Formula & Symmetry & Case & Method & Remark & Bulk elastic modulus [GPa] & expt. \\
\hline
IrO$_6$SnSr$_2$ & P4/mmm & - & SevenNet-0 (machine-learned potential) & - & 145 & - \\
CGe$_3$ & P3m1 & - & PET-MAD-S 1.6 (machine-learned potential) & - & 95 & - \\
HfNiO$_3$ & R3c & - & SevenNet-l3i5 (machine-learned potential) & - & 175 & - \\
Mo$_3$Si$_4$Ti$_3$ & Amm2 & - & PET-MAD-S 1.6 (machine-learned potential) & - & 178 & - \\
C$_2$TiV & Fd$\bar{3}$m & - & GFN1-xTB (tight binding) & - & 247 & - \\
Hg2Zn2S3Se & P3m1 & - & DFT-LDA & - & 69 & - \\
Ba2SrTi3O9 & P3m1 & - & rigid-ion Morse (force field) & doubtful & 164 & - \\
AlRu & Pm$\bar{3}$m & same cell size and shape as HfRu & MACE-MPA-0 (machine-learned potential) & - & 72 & - \\
Hf$_2$YZr & Pmm2 & - & SevenNet-0 (machine-learned potential) & - & 80 & - \\
calcite-type aluminum orthoborate & R$\bar{3}$c & - & MACE-MPA-0 (machine-learned potential) & - & 216 & bulk modulus = 207.2 GPa (synchrotron powder XRD in a diamond anvil cell at room temperature) \\
AlNO$_4$ & I$\bar{4}$ & - & SevenNet-l3i5+D3(BJ) (machine-learned potential) & - & 50 & - \\
ordered Sn$_{0.5}$Ge$_{0.5}$C$_3$ & P$\bar{4}$2m & - & GFN1-xTB (tight binding) & - & 279 & - \\
Ti2CoNiSi2 & Amm2 & - & MACE-MPA-0 (machine-learned potential) & - & 181 & - \\
CdMg$_3$O$_6$Zn$_2$ & Cm & - & SevenNet-0 (machine-learned potential) & - & 115 & - \\
CdHg$_5$S$_3$Te$_3$ & P3m1 & - & Stillinger-Weber (force field) & - & 51 & - \\
Ni$_2$OS & P4/mmm & - & PET-MAD-S 1.6 (machine-learned potential) & - & 166 & - \\
ordered GeS$_{0.5}$Se$_{0.5}$ & R$\bar{3}$m & - & GGA-PBEsol & - & 69 & - \\
InGa4AlAs6 & P3m1 & - & SevenNet-l3i5 (machine-learned potential) & - & 55 & - \\
Cl$_6$Cs$_2$InLi & P4/mmm & - & MACE-MPA-0 (machine-learned potential) & doubtful: it relaxed to a cell whose proportions differ from the given one's by over 8% & 15 & - \\
AuNa$_3$O & Pm$\bar{3}$m & - & PW91 & - & 32 & - \\
MnS$_5$Zn$_4$ & P6$_3$mc & - & SevenNet-0 (machine-learned potential) & - & 65 & - \\
zinc blende magnesium oxide & - & same cell size and shape as ZnO & GGA-PBEsol & - & 126 & unstrained MgO (Fm-3m): bulk modulus = 159.9 GPa \\
ordered InP$_{0.2}$As$_{0.8}$ & R3m & - & PBE+D4 & - & 56 & - \\
zinc blende magnesium selenide & F$\bar{4}$3m & - & r²SCAN & - & 50 & MgSe (Fm-3m): bulk modulus = 62.8 GPa (powder, energy-dispersive X-ray diffraction under pressure) \\
SSb$_2$SeTe & R3m & - & PET-MAD-S 1.6+D3(BJ) (machine-learned potential) & - & 37 & - \\
Ge (germanium) & I4/mmm & - & GFN1-xTB (tight binding) & - & 65 & Ge (Fd-3m): bulk modulus = 77 GPa (298 K) \\
N$_2$ScY & P4/mmm & - & DFT-LDA & - & 198 & - \\
B2 cobalt aluminide & Pm$\bar{3}$m & - & GGA-PBE & - & 179 & bulk modulus = 162 GPa \\
rock salt gallium nitride & - & - & DFT-LDA & - & 244 & bulk modulus = 208 GPa (rock salt, high-pressure phase, bulk sample, high-pressure X-ray diffraction) \\
TaSbO5 & Amm2 & - & PBEsol+U & - & 182 & - \\
Mg$_2$N$_4$SiSn & I$\bar{4}$ & - & DFT-LDA & - & 161 & - \\
FeAs2 & Pnnm & on the lattice of RuAs2 & PET-MAD-S 1.6 (machine-learned potential) & - & 97 & - \\